{"formula": "Fe2NbP2Zr", "sg": "Pmn21, no. 31", "xc": "PBEsol", "calculated band gap [eV]": 0.0}
{"formula": "InO4Sn", "sg": "I-4m2, no. 119", "case": "biaxially strained by -3.6% in the (110) plane, cell otherwise fixed", "xc": "PET-OMat-S (machine-learned potential)", "energy relative to the unstrained cell [meV/atom]": 29.71, "mean in-plane stress, positive in tension [GPa]": -9.330}
{"formula": "Fe3Pt3V2", "sg": "Pmmm, no. 47", "xc": "PBEsol", "remark": "doubtful", "net moment [μB/atom]": 0.5}
{"formula": "Ti4AlN4", "sg": "I4/m", "xc": "PET-OMat-S (machine-learned potential)", "remark": "without LO-TO splitting", "top optical phonon [cm-1]": 617}
{"formula": "ordered Ba0.5Sr0.5Sn2", "sg": "P2/m, no. 10", "xc": "PBEsol", "energy of formation [eV/atom]": -0.6}
{"formula": "Fe2NbZr3", "sg": "P4/mmm, no. 123", "case": "at the lattice parameters of Ti3NbFe2", "xc": "PBEsol", "elastic constant C33 [GPa]": 315.4, "elastic constant C44 [GPa]": 85.00, "Poisson's ratio (Hill average)": 0.394, "longitudinal speed of sound in a polycrystal [km/s]": 6.353, "transverse speed of sound in a polycrystal [km/s]": 2.656, "elastic Debye temperature [K]": 371.6}
{"formula": "S2Sb", "sg": "C2/m, no. 12", "case": "initialized in the C2 phase", "xc": "B1WC", "calculated band gap [eV]": 1.8}
{"formula": "Cd7S6Te", "sg": "R-3m, no. 166", "xc": "PET-MAD-S 1.6 (machine-learned potential)", "volume [Å³/atom]": 21}
{"formula": "rhombohedral KNbO3", "sg": "R3m, no. 160", "case": "under biaxial strain of -2% in the (10-10) plane", "xc": "PET-OMat-S (machine-learned potential)", "volume [Å³/atom]": 13, "experiment": "unstrained KNbO3 (P4mm): volume = 12.98 Å³/atom (diffraction)"}
{"formula": "scheelite-type LuO4V", "case": "under biaxial strain of -0.8% in the (001) plane", "xc": "HSE06", "lattice constant a [Å]": 4.942, "lattice constant c [Å]": 11.16, "density [g/cm³]": 7.066, "mean distance to the nearest neighbour [Å]": 1.809, "shortest distance from Lu to its first shell of neighbours [Å]": 2.300, "longest distance from Lu to its first shell of neighbours [Å]": 2.364, "experiment": "unstrained LuO4V (zircon type, I41/amd): density = 6.23 g/cm³"}
{"formula": "antiperovskite Ca3OSn", "xc": "optB88-vdW", "volume [Å³/atom]": 22, "experiment": "volume = 22.59 Å³/atom (diffraction)"}
{"formula": "ordered Mg0.75Zn0.125Cd0.125Pd", "sg": "Cmmm, no. 65", "xc": "LDA", "remark": "doubtful: it includes the strain energy of another functional's geometry", "energy of formation [eV/atom]": -0.7}